Calculated properties

compound, symmetry, system, experiment, method, remark, highest zone-center phonon [cm-1]
L12 Rh3Sc, -, same cell size and shape as TaRh3, -, BEEF-vdW, without LO-TO splitting, 246
L12 GeMn3, Pm-3m, biaxially strained by +2% in the (001) plane, -, HSEsol, doubtful; without LO-TO splitting, 228
trigonal CoO6PbRu, P312, at p = 6 GPa, -, GGA-PBEsol, doubtful; without LO-TO splitting, 668
orthorhombic CoHfZn, Cmcm, -, -, r²SCAN, without LO-TO splitting, 265
monoclinic MoS4Zr, Pm, biaxially strained by +1.5% in the (001) plane, -, GFN1-xTB (tight binding), doubtful: it relaxed to a cell whose proportions differ from the given one's by over 8%; without LO-TO splitting, 334
orthorhombic ordered Cd0.4Hg0.6S0.6Se0.4, Imm2, -, -, PET-OMat-S (machine-learned potential), without LO-TO splitting, 247
vacancy-ordered double perovskite cesium zirconium bromide, Fm-3m, -, -, PET-OMat-S (machine-learned potential), without LO-TO splitting, 213
orthorhombic NbVW2, Cmmm, -, -, HSE, without LO-TO splitting, 262
tetragonal lithium peroxide, P4_2/mnm, "ε = +1.6% along [100], all other strain components zero", "unstrained LiO (P63/mmc): highest zone-centre phonon 790 cm⁻¹ (powder, Raman)", PET-OMat-S (machine-learned potential), without LO-TO splitting, 839
orthorhombic B2CrMn, Amm2, same cell size and shape as WCrB2, -, PET-OMat-S (machine-learned potential), without LO-TO splitting, 711
monoclinic yttrium sesquisulfide, C2/c, -, -, GGA-PBEsol, without LO-TO splitting, 318
A15 GeV3, Pm-3n, -, -, HSE, without LO-TO splitting, 320
trigonal AgF6GaSn, P312, at p = 20 GPa, -, r²SCAN, without LO-TO splitting, 588
tetragonal Cu3Ti5, P-4m2, -, -, PET-OMat-S (machine-learned potential), without LO-TO splitting, 296
Hf2CrIn, P4/mmm, +0.8% uniaxial strain along [100], -, HSE, without LO-TO splitting, 238
tetragonal CaGa2GePd, I4mm, -, -, SOGGA11, without LO-TO splitting, 208
orthorhombic NiV2, Fmmm, biaxially strained by +2% in the (010) plane, -, GGA-PBEsol, without LO-TO splitting, 270
hexagonal pentacopper silicide, P-62m, -2% uniaxial deformation along [11-20], -, HSE, without LO-TO splitting, 278
tetragonal Li2O4PTl, I-42m, "ε = -1.5% along [100], all other strain components zero", -, r²SCAN, without LO-TO splitting, 991
Pb2CoZnO2Se2, P3m1, -, -, GGA-PBEsol, not the ground state; without LO-TO splitting, 551
cubic Ba2O6SnZr, Fm-3m, -, -, HSE, without LO-TO splitting, 790
monoclinic ordered MgBr0.5I1.5, Pm, -3% uniaxial deformation along [010], -, LDA, without LO-TO splitting, 286
hexagonal zirconium(IV) sulfide, P6_3mc, -, "ZrS2 (1T trigonal, P-3m1): highest zone-centre phonon 334 cm⁻¹ (300 K, micro-Raman spectroscopy)", r²SCAN+D3(BJ), without LO-TO splitting, 353
rhombohedral GaLuO3, R-3c, -, -, MACE-MPA-0+D3(BJ) (machine-learned potential), without LO-TO splitting, 708